Computed values

In experiments on FeB (Pnma), the volume is 8.23 Å³/atom (300 K, diffraction). β-iron monoboride in Pnma, no. 62 was studied in MS2, where its V/N equals 7.9 Å3/atom.
Sr2CdGe2OS6 in P-421m was studied in BLYP, where its V/N equals 26.3 Å3/atom.
Within r2SCAN+D4, FeSi-type PtAl is found to have a V/N of 14.4 Å3/atom.
Experiment gives CrB (Cmcm) a volume of 8.55 Å³/atom (diffraction). chromium monoboride (CrB) in Cmcm, no. 63 was studied in optB86b-vdW, where its V/N equals 8.3 Å3/atom.
Experiment gives UN (Fm-3m) a volume of 14.62 Å³/atom (diffraction). Within PBE, rock-salt uranium nitride is found to have a V/N of 14.4 Å3/atom.
β-lithium aluminide was studied in PBE, where its V/N equals 16.1 Å3/atom.
As measured, LuPd (Pm-3m) has a volume of 19.91 Å³/atom (diffraction). Within r2SCANh, B2 LuPd is found to have a V/N of 20.0 Å3/atom.
In the lab, LaCuOSe (P4/nmm) shows a volume of 18.19 Å³/atom (diffraction). lanthanum copper oxyselenide (LaCuOSe) in P4/nmm, no. 129 was studied in vdW-DF-cx, where its V/N equals 17.5 Å3/atom.
In the lab, BiSbO4 (C2/c) shows a volume of 12.86 Å³/atom (293 K, diffraction). Within BLYP, kyawthuite (BiSbO4) in C2/c is found to have a V/N of 14.6 Å3/atom.
Experimentally, OsAs2 (Pnnm) has a volume of 16.82 Å³/atom (diffraction). omeiite (OsAs2) was studied in PBEsol, where its V/N equals 16.8 Å3/atom.
As measured, Ge (Fd-3m) has a volume of 22.63 Å³/atom (diffraction). α-germanium was studied in LAK, where its V/N equals 24.2 Å3/atom.
Measurements on Mn2ZnAs2 (P-3m1) find a volume of 19.13 Å³/atom (diffraction). Within rVV10, Mn2ZnAs2 in P-3m1, no. 164 is found to have a V/N of 18.3 Å3/atom.
Measurements on Ni3TeO6 (R3) find a volume of 10.37 Å³/atom (292 K, diffraction). Within BEEF-vdW, nickel orthotellurate (Ni3TeO6) in R3, no. 146 is found to have a V/N of 10.9 Å3/atom.
In the lab, EuMg2Sb2 (P-3m1) shows a volume of 29.49 Å³/atom (diffraction). EuMg2Sb2 in P-3m1, no. 164 was studied in LDA, where its V/N equals 27.3 Å3/atom.
As measured, ZnAl2O4 (Fd-3m) has a volume of 9.44 Å³/atom (diffraction). Within r2SCAN+D4, ZnAl2O4 spinel in Fd-3m is found to have a V/N of 9.3 Å3/atom.
Experiment gives ZnTa2O6 (Pbcn) a volume of 11.32 Å³/atom (diffraction). Within r2SCANh, zinc tantalate (ZnTa2O6) in P4_2/mnm, no. 136 is found to have a V/N of 11.4 Å3/atom.
Experimentally, Pd3Sn (Pm-3m) has a volume of 15.61 Å³/atom (diffraction). L12 Pd3Sn was studied in MACE-MPA-0 (a learned potential that was trained on PBE), at its own relaxed structure and not DFT's, where its V/N equals 16.7 Å3/atom.
Experimentally, Ga4SnSe7 (Pc) has a volume of 26.25 Å³/atom (293 K, diffraction). Ga4SnSe7 in Pc, no. 7 was studied in RPBE, where its V/N equals 30.2 Å3/atom.
Measurements on FeBO3 (R-3c) find a volume of 8.95 Å³/atom (diffraction). calcite-type iron borate was studied in RPBE, where its V/N equals 9.5 Å3/atom.
In the lab, KEuSiS4 (P21) shows a volume of 24.64 Å³/atom (170 K, diffraction). KEuSiS4 in P2_1, no. 4 was studied in BLYP, where its V/N equals 28.7 Å3/atom.
Experiment gives USi2 (I41/amd) a volume of 18.14 Å³/atom (diffraction). uranium disilicide (USi2) in I4_1/amd, no. 141 was studied in revPBE, where its V/N equals 18.4 Å3/atom.
Measurements on Cs3Sb2Br9 (P-3m1) find a volume of 37.80 Å³/atom (diffraction). cesium antimony bromide (Cs3Sb2Br9) in P-3m1, no. 164 was studied in r2SCAN+D3, where its V/N equals 37.2 Å3/atom.
As measured, Na2In2GeS6 (Cc) has a volume of 25.07 Å³/atom (293 K, diffraction). Within r2SCAN+D3, Na2In2GeS6 in Cc, no. 9 is found to have a V/N of 24.9 Å3/atom.
In experiments on CeB4 (P4/mbm), the volume is 10.64 Å³/atom (diffraction). Within r2SCAN+D4, cerium tetraboride (CeB4) in P4/mbm, no. 127 is found to have a V/N of 10.4 Å3/atom.
In experiments on SrSn2Se4 (Fdd2), the volume is 28.99 Å³/atom (293 K, diffraction). Within PBEsol, SrSn2Se4 in Fdd2, no. 43 (remark: it relaxed far from the starting structure) is found to have a V/N of 29.0 Å3/atom.
Ba3Sr2Ti5O15 in C2/m, no. 12 was studied in SCAN, where its V/N equals 12.3 Å3/atom.
Within r2SCAN+rVV10, schreibersite (triiron phosphide) is found to have a V/N of 11.2 Å3/atom.
Measurements on YVO4 (I41/amd) find a volume of 13.28 Å³/atom (diffraction). Within rVV10, yttrium orthovanadate (YVO4) in I4_1/amd, no. 141 is found to have a V/N of 13.7 Å3/atom.
Measurements on AlI3 (P21/c) find a volume of 41.17 Å³/atom (diffraction). Within B3LYP, AlI3 in P21/c (remark: it relaxed far from the starting structure) is found to have a V/N of 162.5 Å3/atom.
Within LDA, hexagonal Mn3Ge is found to have a V/N of 11.1 Å3/atom.
Experimentally, CoAs3 (Im-3) has a volume of 17.26 Å³/atom (diffraction). Within HSE06, skutterudite cobalt triarsenide is found to have a V/N of 17.0 Å3/atom.
Experimentally, KBO2 (R-3c) has a volume of 14.37 Å³/atom (diffraction). potassium metaborate (KBO2) in R-3c, no. 167 was studied in PBE0, where its V/N equals 14.6 Å3/atom.